Simulation summary

## CuIr2 (P-3m1)
PET-OMat-S (machine-learned potential) results
lowest optical phonon at the zone centre (negative if imaginary): 105.2 cm⁻¹

## AuCrS2 (R-3m), -1% biaxial strain in the (10-10) plane
r2SCAN+rVV10 results
computed band gap: 1.1 eV

## anti-CdI2-type tantalum hemicarbide, ε_biax = +1.6% in the (11-20) plane, all other strains zero
r2SCAN meta-GGA results
remark: without LO-TO splitting
top optical phonon: 641 cm-1

## PtSnTiSe6 (P3m1), (0001)-plane biaxial strain: +3.6%
rVV10 results
lowest optical phonon at the zone centre (negative if imaginary): 23.35 cm⁻¹

## LiNbO3-type magnesium titanate (R3c)
rigid-ion Morse (force field) results
elastic constant C44: 97.95 GPa
Poisson's ratio (Hill average): 0.274
longitudinal speed of sound in a polycrystal: 9.266 km/s
transverse speed of sound in a polycrystal: 5.170 km/s
elastic Debye temperature: 788.1 K
measured: MgTiO3 (R-3): Debye temperature 687 K (from elastic constants, from the density and sound velocities measured by Liebermann); MgTiO3 (ilmenite structure, R-3): longitudinal speed of sound 8.38 km/s (polycrystal), transverse speed of sound 4.49 km/s (polycrystal)

## MgGa2SnN4 (I-42m)
DFT-LDA results
energy of formation: -0.7 eV/atom

## hexagonal beta-CuCNS, (10-10)-plane biaxial strain: +1%
HSE06 hybrid DFT results
computed smallest direct gap: 3.685 eV
measured: CuCNS (rhombohedral beta-CuCNS, R3m): smallest direct gap 3.84 eV (film, UV-vis absorption)

## SnGa4Sb2S (I-42m)
PET-OMAD-S (machine-learned potential) results
volume: 26 Å³/atom

## Au5Lu (F-43m)
DFT (PBEsol) results
Poisson's ratio (Hill average): 0.382
longitudinal speed of sound in a polycrystal: 3.404 km/s
transverse speed of sound in a polycrystal: 1.487 km/s
elastic Debye temperature: 188.4 K

## Ga4PN2Sb (Pm)
HSE06 hybrid DFT results
energy of formation: -0.1 eV/atom

## L21 Rh2MnSb
LDA (VWN) results
computed band gap: 0.0 eV

## LaCaS2F (P4/nmm)
vdW-DF-cx results
volume: 22 Å³/atom

## InAuHf (F-43m)
WC results
volume: 22 Å³/atom

## ScRhPtSn (I-4m2)
DFT (PBEsol) results
phonon-limited resistivity at 300 K: 33 μΩ cm

## PdSc2Si2 (P4/mbm)
r2SCAN meta-GGA results
density of states within about 0.2 eV of the Fermi level: 0.532 states/eV per atom

## Au4Sn (I4/m)
MACE-MPA-0 (machine-learned potential) results
highest zone-centre vibration of the computed cell: 100.0 cm⁻¹